First-principles data

DFT-HSE06 predicts that the (100) surface of Mg2AgAlS4 [I-42m] (5.7 Å film) has an IP of 6.77 eV.

Experimentally, undoped Sr2Ta2O7 (Cmcm) has a band gap of 4.5 eV. DFT-HSE06 predicts that N substituting for O (3-fold site) in Sr2Ta2O7 [C2/m] (1 in 21) has a theoretical widest band gap in the vicinity of the Fermi level of 2.525 eV, a theoretical energy gap between occupied and unoccupied states of 2.369 eV, a total spin moment per cell of 1 Bohr magnetons and a largest atomic spin magnetic moment of 0.669 Bohr magnetons.

DFT-HSE06 predicts that substitutional Zn on the Ge site (Zn_Ge) in tetragonal tungsten digermanide [I4/mmm] (site fraction 1/18) has a D(E) averaged from about 0.4 eV below to about 0.4 eV above E_F of 0.229 states/eV per atom.

DD-RSH-CAM gives Sn substituting for Bi in BiGaO3 [Pmc21] (1 in 6) a theoretical energy gap between occupied and unoccupied states of 1.948 eV, a total spin moment per cell of 1 Bohr magnetons and a largest atomic spin magnetic moment of 0.188 Bohr magnetons.

DFT-r2SCAN gives a neutral Zr monovacancy (V_Zr) (site 1 of 2) in triclinic CaSc₂Zr₃N₆ [P1̄] (36-atom simulation cell) an average outward relaxation of the first-neighbor shell around the defect of 0.150 Å and a largest displacement of a host atom of 0.176 Å.

SG4 predicts that Sr3ZnN [R-3m] has a D(E) averaged from about 0.4 eV below to about 0.4 eV above E_F of 0.770 states/eV per atom.

HSE06+D3(BJ) gives substitutional Zn on the Ga site (Zn_Ga) (next to 1 Ga, 2 Se and 1 Te) in triclinic InGa₃TeSe₃ [P1] (site fraction 1/12) a theoretical widest band gap in the vicinity of the Fermi level of 1.064 eV and a theoretical energy gap between occupied and unoccupied states of 0.000 eV.

HSEsol gives hexagonal Sc₃GaO(101̄0) surface [P6₃/mmc] (5.3-Å-thick slab) (remark: doubtful) a D(E) averaged from about 0.2 eV below to about 0.2 eV above E_F of 0.371 states/eV per atom.

DFT (LDA) predicts that Pd substituting for Co in CoNiCu2 [P3m1] (25% Pd) has a D(E) averaged from about 0.4 eV below to about 0.4 eV above E_F of 0.902 states/eV per atom, a spin polarization near the Fermi level of -51.92 %, a total spin moment per cell of 6.601 Bohr magnetons and a largest atomic spin magnetic moment of 1.512 Bohr magnetons.

DFT-PBEsol gives neutral Cu on the Pd site (Cu_Pd) (site 3 of 3) in monoclinic CaPd₆Cu₆ [C2/m] (26-atom supercell, elemental reference states) an E_form of 0.42 eV.

PET-OMat-S (machine-learned potential) predicts that the (10-10) surface of Na3Sr3Sb2Bi [P-62m] (7.1 Å film) has an E_surf of 0.54 J m-2.

DFT-HSE06 gives monoclinic CdAl₄SbAs₂PSe [Pm] a formation energy from the elements of -0.58 eV/atom.

DFT-HSE06 gives substitutional Co on the Cu site (Co_Cu) in cubic Ti₄Cu₂O [Fd3̄m] (site fraction 1/8) an energy of substitution of -0.51 eV.

DFT-HSE06 gives substitutional Ga on the Si site (Ga_Si) (site 1 of 3) in tetragonal GeSi₆ [I4₁/amd] (doped with 4.17% gallium) a theoretical widest band gap in the vicinity of the Fermi level of 0.723 eV and a theoretical energy gap between occupied and unoccupied states of 0.000 eV.

BLYP predicts that hexagonal Pt₂Zn₄AlSi [P6̄m2] (remark: doubtful: it includes the strain energy of another functional's geometry) has a formation energy from the elements of -0.37 eV/atom.

DFT-HSE06 predicts that monoclinic Ba₂SrCaSeS₃ [Pm] has a mean atomic volume of 29.8 Å³ per atom.

DFT-r2SCAN predicts that substitutional Cu on the Ge site (Cu_Ge) (5-fold site) in post-titanite CaGe₂O₅ (site fraction 1/8) has an energy of substitution of 5.04 eV.

DFT-r2SCAN predicts that a neutral Mn monovacancy (V_Mn) in cubic TaMn₂Ga [Fm3̄m] (32-atom simulation cell) has a D(E) averaged from about 0.4 eV below to about 0.4 eV above E_F of 0.580 states/eV per atom, a spin polarization near the Fermi level of -1.92 %, a total spin moment per cell of 38.03 Bohr magnetons and a largest atomic spin magnetic moment of 3.409 Bohr magnetons.

Experiment gives CdI2 (P63mc) a smallest direct gap of 3.8 eV (at an unstated temperature, by optical reflectivity, on a single crystal). DFT (LDA) predicts that a 2D slab of 12H polytype of cadmium iodide [P3̄m1] (2L) has a theoretical minimum direct band gap of 2.401 eV.

DFT-HSE06 gives hexagonal Sc₁₀Ga₃As₃ [P6̄2m] an elastic modulus C44 of 66.11 GPa and a Poisson's ratio (Hill) of 0.184.

DFT-HSE06 predicts that the (010) surface of CuBSSe [Cc] (14.4 Å film) has an IP of 5.85 eV.

DFT-r2SCAN gives a neutral Hf monovacancy (V_Hf) (site 2 of 2) in orthorhombic Hf₂WIrO₈ [Cmm2] (24-atom simulation cell) a D(E) averaged from about 0.4 eV below to about 0.4 eV above E_F of 0.421 states/eV per atom.

DFT-HSE06 gives substitutional Ge on the As site (Ge_As) (next to 4 Al) in trigonal GaAl₃N₂As₂ [P3m1] (site fraction 1/8) (remark: doubtful: it includes the strain energy of another functional's geometry) an energy of substitution of 1.57 eV.

DFT-HSE06 gives orthorhombic Ba₂Sr₃Pd(100) surface [Immm] (11.0-Å-thick slab) a vacuum work function of 2.52 eV.

r2SCAN+D3(BJ) predicts that tetragonal YZr₂Ga₉ [P4/mmm] (remark: doubtful) has a D(E) averaged from about 0.4 eV below to about 0.4 eV above E_F of 0.353 states/eV per atom.

DFT-PBEsol gives the (10-10) surface of La2Sc [R32] (3.6 Å film) a D(E) averaged from about 0.2 eV below to about 0.2 eV above E_F of 2.279 states/eV per atom.

r2SCAN+rVV10 gives neutral O at an interstitial site (Oᵢ) in cubic Ti₂FeIr [Fm3̄m] (32-atom supercell, elemental reference states) (remark: doubtful: it includes the strain energy of another functional's geometry) an E_form of -2.70 eV.

DD-r2SCANH predicts that C substituting for N (next to 2 Al, 3 In and 1 Sc) in ScIn2AlN4 [P2/m] (1 in 16) (remark: doubtful) has a theoretical widest band gap in the vicinity of the Fermi level of 1.522 eV, a total spin moment per cell of 1 Bohr magnetons and a largest atomic spin magnetic moment of 0.275 Bohr magnetons.

DFT-PBEsol predicts that substitutional Cd on the Au site (Cd_Au) in cubic TmNi₄Au [F4̄3m] (site fraction 1/4) has a lattice parameter along the a axis of 6.856 Å, a mean dopant–neighbour distance over the 16 closest atoms of 2.882 Å and a relative change in mean atomic volume of 0.552 %.

In the lab, Bi4Si3O12 (I-43d) shows an optical gap of 4.35 eV (single crystal, transmission cut-off wavelength). DFT-HSE06 predicts that Bi4Si3O12 [I-43d] has a theoretical widest band gap in the vicinity of the Fermi level of 5.331 eV and a theoretical energy gap between occupied and unoccupied states of 5.331 eV.

DFT-r2SCAN gives a neutral O monovacancy (V_O) (next to 3 Cr and 2 Mg) in CaTi2O4-type magnesium chromite (42-atom supercell, elemental reference states) (remark: not the ground state) an E_form of 5.56 eV.

DFT-HSE06 gives substitutional In on the Cd site (In_Cd) (next to 3 S and 1 Te) in monoclinic Cd₃S₂Te [Cm] (site fraction 1/15) a theoretical widest band gap in the vicinity of the Fermi level of 1.110 eV and a theoretical energy gap between occupied and unoccupied states of 0.000 eV.